Simulation summary

rigid-ion Morse (force field) predicts that orthorhombic NiGeO3 [No. 63] has a volume of 9.3 Å³ per atom.
r2SCAN gives hexagonal NbBaO3 [No. 194] a volume of 14.2 Å³ per atom. As measured, NbBaO3 (Pm-3m) has a volume of 13.18 Å³/atom (diffraction).
r2SCAN gives K2SiAsP [Ima2] (-1.6% uniaxial strain along [001]) a volume of 28.2 Å³ per atom.
r2SCAN+SOC predicts that Nb6CuAsP [P-6] has a volume of 16.5 Å³ per atom.
PBEsol gives tetragonal In3Cu12Fe [No. 123] a volume of 13.1 Å³ per atom.
r2SCAN predicts that monoclinic Bi3Se2S2 [No. 12] has a volume of 30.1 Å³ per atom.
MACE-MPA-0 (machine-learned potential) predicts that orthorhombic HgZn2Co3Zr3 [No. 40] (67% unlike-species pairs, Pm ordering) has a volume of 16.3 Å³ per atom.
r2SCAN predicts that rhombohedral Cd2Pb3Te5 [No. 166] has a volume of 32.1 Å³ per atom.
r2SCAN+D3(BJ) predicts that Ti5SSe9 [P3m1] has a volume of 21.5 Å³ per atom.
PBEsol gives Ag3Zn [Pm-3m] a volume of 16.0 Å³ per atom.
r2SCAN gives rhombohedral CrTi3Te6 [No. 148] a volume of 26.2 Å³ per atom.
HSE06 gives BaRuO4 [I41/amd] a volume of 18.9 Å³ per atom.
MACE-MPA-0 (machine-learned potential) predicts that tetragonal Al2ScYN4 [No. 119] has a volume of 11.1 Å³ per atom.
PBEsol gives cubic ReKF6 [No. 225] (+1% axial strain in the [110] direction) a volume of 22.9 Å³ per atom.
MACE-MPA-0 (machine-learned potential) predicts that cubic Mn4N [No. 221] (+1.6% axial strain in the [111] direction) has a volume of 10.5 Å³ per atom. As measured, unstrained Mn4N (Pm-3m) has a volume of 11.57 Å³/atom (diffraction).
SevenNet-0 (machine-learned potential) predicts that rhombohedral InLuSe2 [No. 166] has a volume of 28.0 Å³ per atom.